Computed values

Crystal	Space group	System	Functional	Remark	Result	experiment
La$_9$In$_3$O$_2$	P$\bar{3}$m1, #164	neutral La-site vacancy (13-fold site), 28-atom cell, μ$_i$ = μ$_i$(pure element)	r2SCAN+rVV10	-	E$_{form}$ 1.39 eV	-
alpha-Ta2C	P-3m1	Au substituting for Ta, 1 in 18	r²SCAN	-	mean density of states in a window of roughly ±0.4 eV centred on E$_F$ 0.263 states/eV per atom	-
α-Si$_3$N$_4$	P31c, #159	Re substitutional on Si (site 1 of 2), 1/12 substitution	B3PW91	-	calculated largest E$_g$ near the Fermi energy 2.015 eV; calculated E$_{LUMO}$ − E$_{HOMO}$ 2.015 eV; net spin magnetic moment per cell 1 Bohr magnetons; highest spin magnetic moment among all atomic sites 0.812 Bohr magnetons	undoped Si3N4 (P31c): optical gap = 5.6 eV (powder, diffuse reflectance edge)
beta-Ge3N4	P63/m	(10-10) surface, 13.9 Å film	HSE06	-	surface energy γ 1.85 J m⁻²	-
Zr$_6$N$_2$O	Pnnm, #58	neutral O-site vacancy, supercell size: 36 atoms	HSE06	-	mean density of states in a window of roughly ±0.4 eV centred on E$_F$ 0.476 states/eV per atom	-
Ti$_3$Ta$_3$Ge$_4$	C2, #5	neutral Ge on the Ta site (6-fold site), supercell size: 30 atoms	GGA-PBEsol	-	mean density of states in a window of roughly ±0.4 eV centred on E$_F$ 0.482 states/eV per atom	-
ordered TaTe$_{0.75}$S$_{1.25}$	Pm, #6	-	r2SCAN+D3(BJ)	doubtful: it includes the strain energy of another functional's geometry	ΔH$_f$ -0.93 eV atom⁻¹	-
Hf$_3$MoRu$_2$	-	(110) film, with a thickness of about 11 Å	HSE06	-	workfunction 4.31 eV	-
NbV2Al	Fm-3m	-	HSE06	-	calculated largest E$_g$ near the Fermi energy 1.290 eV; calculated E$_{LUMO}$ − E$_{HOMO}$ 1.290 eV; highest spin magnetic moment among all atomic sites 2.446 Bohr magnetons	-
Sb$_4$Te$_3$	R$\bar{3}$m, #166	Pd substitutional on Sb (6-fold site), 1/16 substitution	r²SCAN	-	a 4.275 Å; unit-cell parameter c 41.98 Å; average bond length at the dopant site (6 nearest neighbors) 2.875 Å; relative change in volume per atom -5.138 %	-
MoSi2-type OsAl$_2$	-	(100)-oriented surface, 9.5-Å-thick slab	LDA	doubtful	workfunction 4.24 eV	-
tetragonal SrMoO$_4$	-	Ru substitutional on Sr, 1/4 substitution	optB88-vdW	-	net spin magnetic moment per cell 4 Bohr magnetons; highest spin magnetic moment among all atomic sites 3.218 Bohr magnetons	-
Sc$_4$Pt$_3$Ag	R$\bar{3}$m, #166	W substitutional on Sc (8-fold site), 1/16 substitution	r²SCAN	-	mean density of states in a window of roughly ±0.4 eV centred on E$_F$ 0.655 states/eV per atom	-
LaRuGeSi$_2$	I4mm, #107	Sr substitutional on La, 1/9 substitution	GGA-PBEsol	-	mean density of states in a window of roughly ±0.4 eV centred on E$_F$ 0.379 states/eV per atom	-
Ta$_2$MoSi$_2$C$_5$	P3m1, #156	Al substitutional on Si (site 1 of 2), 1/8 substitution	GGA-PBEsol	-	substitution energy E$_{sub}$ -0.15 eV	-
La$_3$Pt$_3$InGaSn	Pm, #6	-	HSE06	-	calculated E$_{gap}$ 0.00 eV	-
LaGaAl$_3$	I4mm, #107	(100)-oriented surface, 10.6-Å-thick slab	r2SCAN+rVV10+SOC	doubtful	mean density of states in a window of roughly ±0.2 eV centred on E$_F$ 0.481 states/eV per atom	-
Ca$_2$SiTe$_2$Se$_2$	Cmmm, #65	-	PET-OMat-S (machine-learned potential)	-	K$_0$ 30 GPa	-
Sr2Ag3AlSn4	P-4m2	neutral Ag-on-Sn antisite (site 1 of 3), 30-atom cell	r²SCAN	-	avg. 1NN radial relaxation around the defect (+ outward, − inward) -0.022 Å; largest displacement of a host atom 0.114 Å	-
CdSnSe$_2$	P$\bar{1}$, #2	neutral native Sn interstitial, supercell size: 24 atoms	HSE06	-	calculated largest E$_g$ near the Fermi energy 0.366 eV; calculated E$_{LUMO}$ − E$_{HOMO}$ 0.366 eV	-
ordered Cd$_{0.5}$Zn$_{0.5}$S	F$\bar{4}$3m, #216	neutral S-site vacancy (next to 4 Cd), 32-atom cell, μ$_i$ = μ$_i$(pure element)	OFR2	doubtful: it includes the strain energy of another functional's geometry	E$_{form}$ 2.24 eV	-
ZrIrP	Pnma, #62	B substitutional on P, 1/8 substitution	HSE06	-	mean density of states in a window of roughly ±0.4 eV centred on E$_F$ 0.236 states/eV per atom	-
AcZnAsO	P4/nmm, #129	(101)-oriented surface, 11.3-Å-thick slab	r²SCAN	-	calculated E$_{gap}$ 1.12 eV	-
Ca$_2$Pd$_2$Al$_4$SiGe	Amm2, #38	-	LDA	-	mean density of states in a window of roughly ±0.4 eV centred on E$_F$ 0.271 states/eV per atom	-
HfZr$_2$TiO$_8$	Imm2, #44	-	r²SCAN	-	ΔH$_f$ -3.66 eV atom⁻¹	-
HfNbIn	I4mm, #107	(110)-oriented surface, 17.5-Å-thick slab	HSE06	doubtful: it includes the strain energy of another functional's geometry	surface energy γ 1.87 J m⁻²	-
Cs$_2$MgCdP$_2$	P$\bar{4}$m2, #115	Sb substitutional on Cd, 1/8 substitution	LDA	-	substitution energy E$_{sub}$ 2.02 eV	-
Nb$_2$VSi$_2$	P4/mbm, #127	(101)-oriented surface, 12.4-Å-thick slab	r²SCAN	-	surface energy γ 2.60 J m⁻²	-
V$_2$Se$_3$	P2$_1$/m, #11	-	r²SCAN	-	frequency of the lowest Γ-point optical mode (negative values denote imaginary frequencies) 57.31 cm-1	-
Ca2LaSbO6	P21/c	(001) surface, 16.5 Å film	r2SCAN+D4	doubtful: the cells may differ in a second way, such as a distortion that only some of them made, so their differences needn't come from the stated change	ionisation energy 4.63 eV	-
MoRu$_2$Al	P4/mmm, #123	-	r²SCAN	-	mean density of states in a window of roughly ±0.2 eV centred on E$_F$ 0.550 states/eV per atom; average v$_F$ 5.142 10⁵ m/s	-
Ta5Rh	P4/mmm	(110) surface, 9.2 Å film	HSE06	-	mean density of states in a window of roughly ±0.2 eV centred on E$_F$ 0.640 states/eV per atom	-